rhombohedral TiVMo₂O₆ (space group R3), [0001] axis strained uniaxially by -2%
functional: PBEsol
remark: doubtful
V/N: 10.2 Å³ per atom

Ni3Ag6InSb (space group Cm)
functional: HSE06
V/N: 16.4 Å³ per atom

monoclinic C₅H₁₀N₂Te₂ (space group C2/c)
functional: rVV10
V/N: 10.8 Å³ per atom

kesterite CZTS, +1.6% (110) biaxial strain
functional: r2SCAN
V/N: 20.2 Å³ per atom
expt.: unstrained Cu2ZnSnS4 (I-4): volume 20.02 Å³/atom (293 K, diffraction)

ScPd2Pb (space group Fm-3m)
functional: MS1
V/N: 18.2 Å³ per atom

hexagonal silicon diselenide (SiSe₂) (space group P6₃/mmc)
functional: r2SCAN+D3(BJ)
remark: doubtful: it relaxed to a cell whose proportions differ from the given one's by over 8%
V/N: 20.9 Å³ per atom
expt.: SiSe2 (Ibam): volume 28.25 Å³/atom (diffraction)

hexagonal Zr₃N (space group P6₃22)
functional: SevenNet-0 (machine-learned potential)
V/N: 18.3 Å³ per atom

Sc2C3N6 (space group R-3c)
functional: PET-OMAD-S (machine-learned potential)
V/N: 13.4 Å³ per atom

monoclinic AuZn₅ (space group P2₁/m), -1.5% (010) biaxial strain
functional: PET-OMat-S (machine-learned potential)
V/N: 15.5 Å³ per atom

orthorhombic MgZr₃O (space group Cmcm)
functional: HSE06
V/N: 18.3 Å³ per atom

zinc metasilicate ilmenite, +2% (10-10) biaxial strain
functional: HSE06
V/N: 9.2 Å³ per atom
expt.: unstrained ZnSiO3 (C2/c): volume 11.05 Å³/atom (diffraction)

RbCl2 (space group I4/mmm), +1.5% biaxial strain in the (110) plane
functional: r2SCAN
V/N: 36.4 Å³ per atom